DFT results

[DFT-LDA] SnGe14Si in P3m1: volume = 23.1 Å³ per atom
[DFT-LDA] SnGe3 in P-4m2: volume = 25.0 Å³ per atom
[PET-OMat-S+D3(BJ) (machine-learned potential)] Hf2SnS5Se in P3m1 (remark: without LO-TO splitting): top zone-centre optical mode = 356 cm^-1
[MEAM (force field)] MnCo2Fe9 in P4/mmm: volume = 11.7 Å³ per atom
[EAM (force field)] Ti4CuAl in P4/mmm, +1.5% biaxial strain parallel to (110): volume = 17.0 Å³ per atom
[CHGNet 0.3.0+D3(BJ) (machine-learned potential)] MgAg2ZrSe4 in I-4, +1.2% biaxial strain parallel to (001): strain energy = 0.231 meV per atom, average in-plane stress (tensile positive) = 0.068 GPa
[r2SCAN-L] TaNi6Si in P4/mmm: electronic density of states near the Fermi level (within about 0.2 eV) = 0.511 states/eV per atom
[GGA-PBEsol] LaPdPtGe2 in F222, F222 ordered phase: electronic density of states near the Fermi level (within about 0.4 eV) = 0.617 states/eV per atom
[r²SCAN] matlockite-type CaFCl, +2.4% equibiaxial strain in (001), other strain components zero (remark: without LO-TO splitting): top zone-centre optical mode = 331 cm^-1
[r2SCAN+D4] 2H-GaAs, [0001]–[1-100] shear strain: +3.6%: conduction-band effective mass = 0.06 m0 [lab value: unstrained GaAs (zinc blende, F-43m): electron mass = 0.067 m_e (literature value)]
[DFT-LDA] KFeO3 in Pm-3m, up-up-down spin configuration: electronic density of states near the Fermi level (within about 0.4 eV) = 0.626 states/eV per atom, spin polarization around the Fermi energy = 0.25 %, largest on-site spin moment = 2.051 Bohr magnetons, ΔE vs. the FM-start solution = 63.22 meV per Fe atom
[r²SCAN] Ba2Au3In4Ga in P-4m2, -1% biaxial strain parallel to (100) (remark: doubtful): strain energy = 1.746 meV per atom
[GAM] HfPt2Ni in I4/mmm: bulk elastic modulus = 185 GPa
[rev-vdW-DF2] Hf2PtS2Se4 in Cm, +2% [001] uniaxial strain: conduction-band effective mass = 1.53 m0
[MS1] Sn4CdSe2Te3 in R3m (remark: doubtful: the gap is so narrow that the bands may be crossed or inverted): calculated bandgap = 0.11 eV
[GGA-PBEsol] MgTi2TaO6 in R3, -0.8% biaxial strain parallel to (0001) (remark: doubtful: the average over energy may be far from the value at the Fermi level itself, and can even change the other way): electronic density of states near the Fermi level (within about 0.2 eV) = 0.441 states/eV per atom
[HSE] CdH12TeO9 in R3, at 3 gigapascals: calculated lowest direct band-gap energy E_dir = 5.969 eV
[r²SCAN] Ge2Bi2S5, free-standing 2D crystal, at the lattice parameters of Ge2Bi2Se5: electron affinity (EA) = 5.50 eV
[r²SCAN] SrYLuF8 in C2/c: conduction-band effective mass = 0.83 m0
[r²SCAN] AgPt7 in R-3m, at 5 gigapascals: volume = 15.2 Å³ per atom
[PET-MAD-S 1.6 (machine-learned potential)] Al4NP2Sb in Pm: softest optical mode frequency at q = 0 (negative if unstable) = 77.54 cm^-1
[r²SCAN] In4NP2As in Pm, -3% biaxial strain parallel to (100): largest As–ligand distance in the first coordination shell = 2.623 Å, out-of-plane strain ε_⊥ for the (100) orientation = 1.771 %
[DFT-LDA] PbMoO4 in I41/a, at 16 gigapascals: conduction-band effective mass = 0.77 m0
[DFT-LDA] C10H8Cl2AgI2N2 in P-1: electronic density of states near the Fermi level (within about 0.4 eV) = 0.110 states/eV per atom